{"compound": "TaRhNi", "space_group": "P6₃/mmc", "method": "LDA+SOC", "remark": "doubtful", "electronic density of states near the Fermi level (within about 0.2 eV) [states/eV per atom]": 0.462}
{"compound": "BaLa₂ZnSe₅", "space_group": "I4/mcm", "system": "fixed BaLa₂ZnS₅ cell", "method": "SG4", "theoretical E_g (direct) [eV]": 0.547}
{"compound": "Nb5Ni", "space_group": "P4/mmm", "experiment": "Nb5Ni (Fd-3m): volume = 16.44 Å³/atom (diffraction)", "method": "HSEsol", "V/N [Å³ per atom]": 16}
{"compound": "ZrMoSi", "space_group": "P-62m", "method": "MACE-MPA-0 (machine-learned potential)", "remark": "without LO-TO splitting", "highest Γ-point phonon frequency [cm⁻¹]": 420}